Simulation summary

Task: estimate the AM05 result for zinc-blende indium phosphide.
Answer: calculated E_gap 0.43 eV
In the lab, it shows a band gap of 1.35 eV (300 K).

Q: What does DFT (PBEsol) give for BiO₂ (bismuth dioxide) (space group #136) (relaxed from the rutile structure)?
A: The atomic volume is 15.4 Å³/atom.
When BiO2 (P21/m) is measured, the volume is 23.80 Å³/atom (298 K, diffraction).

Q: What does DFT (r2SCAN) give for PdCd (space group P-6m2)?
A: The electronic density of states near the Fermi level (within about 0.2 eV) is 0.372 states/eV per atom, the avg. Fermi velocity v_F is 8.572 10⁵ m/s, the Hill shear modulus is 32.11 GPa, the Hill Young's modulus E_H is 88.14 GPa, the elastic stiffness coefficient c11 is 128.9 GPa and the elastic stiffness coefficient c12 is 90.21 GPa.

Q: What does WC give for a sheet of ordered Sn₀.₅Ge₀.₅O?
A: The IP is 5.33 eV.

Task: estimate the DFT (PBE) result for Fe (iron) (space group #225) (remark: doubtful).
Answer: elastic stiffness coefficient c44 242.1 GPa, VRH Poisson's ratio 0.247, polycrystalline longitudinal sound velocity 7.609 km s⁻¹, polycrystalline transverse sound velocity 4.409 km s⁻¹ and Debye temperature from elastic constants 668.4 K
Experiment gives Fe (Im-3m) a Poisson's ratio of 0.28 (welded), a longitudinal speed of sound of 5900 m/s (typical value) and a transverse speed of sound of 3240 m/s (298 K, Armco iron). Experiment gives Fe (α (bcc), Im-3m) a Debye temperature of 470 K (ferromagnetic).

Task: estimate the WC result for HfCoNi2Si4 (space group Pm) (+2% uniaxial strain along [100]).
Answer: electronic density of states near the Fermi level (within about 0.2 eV) 0.416 states/eV per atom

Task: estimate the B3PW91 result for fluorite-type barium chloride (uniaxial strain ∥ [001]: +1.5%).
Answer: calculated E_gap 7.23 eV

Task: estimate the DFT (r2SCAN) result for indium antimonide-I (uniaxial strain ∥ [111]: -1%).
Answer: lattice parameter a 6.545 Å, density ρ 5.605 g/cm3, average nearest-neighbor distance ⟨d_NN⟩ 2.827 Å, d_min(In–first shell) 2.827 Å, longest In–X distance (X = first-shell neighbor) 2.837 Å and strain averaged over the two transverse directions 0.260 %
As measured, unstrained InSb (cubic, F-43m) has a = 6.48 Å. As measured, unstrained InSb (zincblende, F-43m) has a density of 5.7751 g/cm³ (300 K).

Task: estimate the rev-vdW-DF2 result for SnS (tin monosulfide) (space group #186) (remark: doubtful).
Answer: lattice parameter c 7.947 Å

Q: What does DFT (r2SCAN) give for Ru₆Ta₅Ti (space group #10) (biaxial ε_∥ = -2%, (010) plane)?
A: The calculated E_gap is 0.00 eV.

Task: estimate the DFT (r2SCAN) result for YPtBi (space group F-43m) (-4.5% biaxial strain in the (111) plane).
Answer: atomic volume 23.8 Å³/atom

Task: estimate the DFT (PBEsol) result for ordered Al₀.₅Ga₀.₅As (space group #31).
Answer: Hill shear modulus 39.35 GPa and Hill Young's modulus E_H 99.77 GPa